Calculated properties

PET-OMAD-S (machine-learned potential) run on WAl [Cmmm] finished: V/N = 15 Å³/atom
r2SCAN+rVV10 run on InB5N3P3 [Amm2] finished: V/N = 14 Å³/atom
PBEsol+U run on CdCoF4 [Cmmm] finished: V/N = 13 Å³/atom
PBEsol run on alpha-cobalt [P6_3/mmc] finished: V/N = 10 Å³/atom [expt.: volume 11.08 Å³/atom (diffraction)]
r²SCAN run on ScTaC2 [R-3m], (0001)-plane biaxial strain: -0.8% finished: V/N = 12 Å³/atom
PBE run on Cu3Au-type AuAg3 finished: V/N = 18 Å³/atom
PET-MAD-S 1.6 (machine-learned potential) run on W5Ge3 [P6_3/mcm], (0001)-plane biaxial strain: +0.75% finished: V/N = 15 Å³/atom
r²SCAN run on InAl2AsBi2 [Cm] finished: V/N = 31 Å³/atom
PBE run on Ba4PbSn5O15 [P4/mmm], (001)-plane biaxial strain: +1% finished: V/N = 15 Å³/atom
PBEsol run on Sr2ZrVS6 [P-3m1], at 4.5 GPa finished: V/N = 20 Å³/atom
PBE+D3 run on ordered InP0.8As0.2 [I-4] finished: V/N = 26 Å³/atom
rVV10 run on Sc2AlN3 [P-3m1], uniaxial [11-20] strain of +2% finished: V/N = 11 Å³/atom
LDA run on Co4HfNbSi4 [Cmmm], +2.4% biaxial strain in the (010) plane finished: V/N = 13 Å³/atom
PBE run on CdAlGaS4 [P2] finished: V/N = 23 Å³/atom
PET-OMat-S (machine-learned potential) run on GeScGaSe4 [I-4m2] finished: V/N = 23 Å³/atom
PBE run on Mn3Co3Sn2 [P4mm] (remark: not the ground state) finished: V/N = 14 Å³/atom